DFT results

Formula	Space group	Method	Remark	Cell volume per atom [Å3/atom]	experiment
Fe4Hf5Ta	P4/mmm, no. 123	PBEsol	-	15.8	-
CoCuIn3	P3m1	r²SCAN	-	18.1	-
MoNi4Ru6Ta5	Fmm2, no. 42	MACE-MPA-0 (machine-learned potential)	-	14.3	-
ScAsO3	R3m	SOGGA11	-	15.9	-
Ca4Mg	P-421c, no. 114	PET-OMat-S (machine-learned potential)	-	39.3	-
AlCd2CuSe4	I-4, no. 82	MACE-MPA-0 (machine-learned potential)	-	25.9	-
CoCr9Ir2	Immm, no. 71	MACE-MPA-0 (machine-learned potential)	-	12.1	-
AlBaInTe4	P4/nbm, no. 125	PBEsol	-	36.0	-
TiSi2-type Ge2Ti	-	PET-OMat-S (machine-learned potential)	-	16.2	volume 15.97 Å³/atom (diffraction)
Cu2PbTe3	Cm	r²SCAN	-	29.8	-
In8S3Se5	Cm, no. 8	HSE06+D3	-	29.1	-
AlBCu4Ga2S8	C2, no. 5	PET-OMAD-S (machine-learned potential)	-	17.0	-
F6HgNaRb	P312, no. 149	PET-MAD-S 1.6 (machine-learned potential)	-	19.5	-
Re6SiTa4V	Amm2, no. 38	PET-MAD-S 1.6 (machine-learned potential)	-	15.3	-
AgAl	Pmmn, no. 59	EAM (force field)	-	16.9	AgAl (R-3m): volume 17.18 Å³/atom (diffraction)
HgS3TeZn3	Amm2, no. 38	PET-OMAD-S (machine-learned potential)	-	22.7	-
Cr3P3Ta2Ti	Amm2, no. 38	optB88-vdW	-	13.2	-
SSe4Sn5	I4/mmm, no. 139	r²SCAN	-	26.7	-
Heusler Pd2SnTb	-	PET-OMat-S (machine-learned potential)	-	19.7	volume 19.10 Å³/atom (diffraction)
IrLa4Lu2Te2	Amm2, no. 38	optPBE-vdW	-	29.6	-
FePt5	P4/mmm, no. 123	MACE-MPA-0 (machine-learned potential)	-	15.2	-
Ag6CoCu6Ru3	Pm, no. 6	r²SCAN	doubtful	14.2	-
MoNb2Si2Ti3	C2, no. 5	PBEsol	-	15.2	-
Be2CdSe3	Cc	r²SCAN	-	20.5	-
Ti2TaGe2	P4/mbm	r²SCAN	-	16.0	-
C6Ge4Si3Sn3	Cm, no. 8	r²SCAN	-	15.3	-
F6KPt	R-3, no. 148	r²SCAN	-	14.1	-
NbSi2Ta2Zr	P4mm, no. 99	PBEsol	-	17.1	-
F6GeTl2	P-3m1, no. 164	PBEsol	-	15.7	-
HfZr5Au2N2	I4/mmm	HSE06	-	17.3	-
Ta5VFeIr	Pmm2	PBEsol	-	15.8	-
GeSbTe3	R-3, no. 148	rVV10	-	33.7	-